Simulation summary

## titanium(IV) oxide(B)
r²SCAN results
hole conductivity effective mass (directional harmonic mean): 3.804 mₑ
experiment: TiO2 (anatase, I41/amd): hole mass 0.8 m_e

## SnKRbCl<sub>6</sub> (space group No. 82)
HLE16 results
remark: doubtful
hole conductivity effective mass (directional harmonic mean): 3.089 mₑ

## NaB<sub>6</sub>C (space group No. 38), +1% biaxial strain parallel to (001)
r²SCAN results
remark: doubtful
hole conductivity effective mass (directional harmonic mean): 0.495 mₑ

## C4H5N3O2 (space group P1), +2% uniaxial strain along [010], other dimensions held
SOGGA results
hole conductivity effective mass (directional harmonic mean): 1.764 mₑ

## C<sub>6</sub>H<sub>16</sub>O<sub>14</sub> (space group No. 2), at 1 GPa
rVV10 results
hole conductivity effective mass (directional harmonic mean): 1.887 mₑ

## orthorhombic Pb4SSeTe2 (space group Imma)
r²SCAN results
hole conductivity effective mass (directional harmonic mean): 0.132 mₑ

## SnSbSe (space group No. 52)
r2SCAN+rVV10 results
hole conductivity effective mass (directional harmonic mean): 0.501 mₑ

## C6H8Te4 (space group P1), at 4 GPa
LDA results
hole conductivity effective mass (directional harmonic mean): 0.781 mₑ

## Sn<sub>2</sub>PbBaO<sub>6</sub> (space group No. 38)
PBEsol results
hole conductivity effective mass (directional harmonic mean): 1.332 mₑ

## Li<sub>9</sub>NSe<sub>3</sub> (space group No. 221)
HLE16 results
hole conductivity effective mass (directional harmonic mean): 1.265 mₑ
median photon energy hν for optical transitions: 7.259 eV

## C<sub>17</sub>H<sub>13</sub>F<sub>3</sub>O<sub>5</sub>S (space group No. 2)
TASK results
hole conductivity effective mass (directional harmonic mean): 2.584 mₑ

## alpha-germanium(II) sulfide
LDA results
remark: doubtful: it relaxed to a cell whose proportions differ from the given one's by over 8%
hole conductivity effective mass (directional harmonic mean): 0.328 mₑ
median photon energy hν for optical transitions: 3.156 eV
experiment: hole mass 2.44 m_e (orthorhombic layered, along c, 77 K, ARPES)

## scheelite-type LuVO4 (space group I41/a), -0.8% biaxial strain in the (001) plane
r²SCAN results
hole conductivity effective mass (directional harmonic mean): 2.062 mₑ
elastic strain energy: 1.781 meV atom⁻¹
average of the two in-plane principal stresses (tension taken as positive): -2.638 GPa

## Mo<sub>3</sub>WS<sub>2</sub>Te<sub>6</sub> (space group No. 44), +1.5% (010) biaxial strain, out-of-plane dimension fixed
MS2 results
hole conductivity effective mass (directional harmonic mean): 1.315 mₑ

## 3R-moly disulfide (space group No. 160), under +2.25% shear between [11-20] and [0001]
TASK results
hole conductivity effective mass (directional harmonic mean): 0.733 mₑ
experiment: unstrained MoS2 (2H, P63/mmc): hole mass 0.8 m_e (in the basal plane, 20 K, ARPES)

## zinc tungsten oxide (space group No. 13), +2% (010) biaxial strain, out-of-plane dimension fixed
PBEsol results
remark: doubtful
hole conductivity effective mass (directional harmonic mean): 1.607 mₑ